Simulation summary

crystal; symmetry; case; functional; remark; result; lab value
W5Ge3; I4/mcm; -; MACE-MPA-0 (machine-learned potential); -; volume 15 Å³ per atom; -
GdAuOS; Cmme; -; DFT (PBEsol); -; net moment 1.8 μB per atom; -
CrAgTe4; P2/m; -; DFT (PBEsol); -; net moment 0.0 μB per atom; -
Rb2AsSnH; P21/m; -; SG4; -; energy of formation -0.3 eV per atom; -
Rb2K2Zn2SiGe; Cm; -; r2SCAN meta-GGA; -; volume 33 Å³ per atom; -
Sr2Pd3ZnGa4; P-4m2; -; DFT (PBEsol); -; lowest optical phonon at the zone centre (negative if imaginary) 33.49 cm⁻¹; -
PtAl; R-3m; -; rev-vdW-DF2; -; volume 17 Å³ per atom; -
Na4Co3IrTe8; R-3m; -; DFT (PBEsol); -; lowest optical phonon at the zone centre (negative if imaginary) -58.82 cm⁻¹; -
Pt3Pb3STe5; Cm; -; DFT (PBEsol); -; energy of formation -0.2 eV per atom; -
UIr2Si2; P4/nmm; -; PBEsol+SOC; not the ground state; computed band gap 0.0 eV; band gap = 0 eV (CaBe2Ge2 type, a metal, no gap)
Ti5SnGa2O2; Amm2; -; SCAN+rVV10; doubtful: it includes the strain energy of another functional's geometry; energy of formation -1.3 eV per atom; -
Nb2ZrSeTe5; P3m1; -2.4% biaxial strain in the (0001) plane; HSE06+D3(BJ); -; computed band gap 0.0 eV; -
Hf3Pt2NiAl3; P-62m; -; SevenNet-l3i5 (machine-learned potential); -; energy of formation -0.9 eV per atom; -
B1 KH; -; -; DFT (PBEsol); -; volume 22 Å³ per atom; volume = 23.15 Å³/atom (diffraction)
ScAl6GaN8; P3m1; -; DD-RSH-CAM; -; "onset of strong absorption (10 per μm) 5.860 eV; reflectance at 589 nm 11.70 %; refractive index at 589 nm 2.040; extinction coefficient at 589 nm 0.000; refractive index at 193 nm 2.479; extinction coefficient at 193 nm 0.363"; -
Sc5SiSe4S; C2/m; -3% biaxial strain in the (001) plane, other dimensions held; PET-OMAD-S (machine-learned potential); -; "energy relative to the unstrained cell 23.02 meV/atom; mean in-plane stress, positive in tension -6.308 GPa"; -
WOs2Ga; P4/mmm; -; DFT (PBEsol); -; lowest optical phonon at the zone centre (negative if imaginary) 125.7 cm⁻¹; -
Ga4Al2As3Sb3; P3m1; -; MACE-MPA-0 (machine-learned potential); -; lowest optical phonon at the zone centre (negative if imaginary) 29.88 cm⁻¹; -
CoPtCu5; Cm; +2% biaxial strain in the (001) plane; r2SCAN meta-GGA; -; net moment 0.3 μB per atom; -
Y2ScInN4; Pmmm; -; DFT (PBEsol); -; volume 13 Å³ per atom; -
GaAlNSb; Pm; -; r2SCAN meta-GGA; -; volume 18 Å³ per atom; -
BaSrGeS4; P21/m; -2.4% uniaxial strain along [100]; HSE06 hybrid DFT; -; volume 27 Å³ per atom; -
hexagonal Laves phase Mn2Co3Ge; P63/mmc; -; PBEsol+DMFT; -; "largest lasting moment of a d shell in the paramagnet 3.618 μB; largest instantaneous moment of a d shell 3.761 μB"; -
C14H4S12; P-1; at 2 GPa; r2SCAN+rVV10; -; computed band gap 0.9 eV; -
V9Nb2; C2/m; at 3 GPa; SCAN; -; computed band gap 0.0 eV; -
NaPbTiBiO6; F-43m; -; r2SCAN meta-GGA; -; volume 13 Å³ per atom; -
VTa5C6; C2/m; -; PET-MAD-S 1.6 (machine-learned potential); -; volume 11 Å³ per atom; -
PdTaF6; C2/m; -; PBEsol+DMFT; -; "largest lasting moment of a d shell in the paramagnet 0.956 μB; largest instantaneous moment of a d shell 1.000 μB"; -
Mg2Ge3; C2/m; -; optB86b-vdW; -; volume 20 Å³ per atom; -
Mn2FeSn3; Cmmm; -; PBEsol+DMFT; -; "largest lasting moment of a d shell in the paramagnet 2.437 μB; largest instantaneous moment of a d shell 2.878 μB"; -
cubic spinel CoFe2O4; -; at 3 GPa; DFT (PBEsol); doubtful: two programs disagree under PBEsol; "density of states within about 0.4 eV of the Fermi level 0.794 states/eV per atom; spin polarisation near the Fermi level -92.55 %"; -
Mo5Ge3; I4/mcm; at 4 GPa; r2SCAN meta-GGA; -; volume 15 Å³ per atom; -